Compound	Symmetry	System	Theory	Remark	Volume [Å³ per atom]	measured
SnI3F	Pnma	at 4.5 GPa	PET-OMat-S+D3(BJ) (machine-learned potential)	-	29.1	-
Co-Pd-Ni compound Co6PdNi	Pmm2, #25	-	EAM (force field)	-	11.6	-
EuOBr	P4/nmm, #129	-	r²SCAN+D3(BJ)	-	20.5	volume 20.57 Å³/atom (diffraction)
Nb-Ni-Cu-Al compound NbNi2Cu3Al2	P3m1, #156	-	r2SCAN	-	13.2	-
Al2Te2S3	C2/m, #12	-	MACE-MPA-0+D3(BJ) (machine-learned potential)	-	27.4	-
double perovskite Sr2AlNbO6	-	[111] axis strained uniaxially by +3.6%	PBEsol	-	11.9	-
C4MnNTe5	C2/c, #15	-	rVV10	-	24.3	-
HfTaSi3C5	Cm, #8	-	PBEsol	-	12.0	-
Hf-Rh-Ga compound Hf6RhGa2	P-62m, #189	-	SevenNet-0 (machine-learned potential)	-	19.9	-
D022 NbPd3	-	at 4 GPa	TPSS	-	15.0	NbPd3 (I4/mmm) at ambient pressure: volume 14.90 Å³/atom (diffraction)
AgGaSe2	R-3m	-	r²SCAN+D3(BJ)	-	23.4	AgGaSe2 (I-42d): volume 24.42 Å³/atom (diffraction)
Pd2Ge (palladium germanide)	I4/mmm, #139	-	PBEsol	-	16.2	-
Y-V-Co compound Y3VCo8	R3m, #160	-	PBEsol	doubtful	13.8	-
SrSnO3	Imma	-1% biaxial strain in the (100) plane	SevenNet-l3i5 (machine-learned potential)	-	13.6	unstrained SrSnO3 (Pnma): volume 13.07 Å³/atom (diffraction)
Pb3Si4C2Ge5	R3m, #160	-	LDA	-	21.6	-
Sb2Sc2Se3Te3	R3m, #160	(0001) plane strained biaxially by -1%	r²SCAN+D3(BJ)	-	27.5	-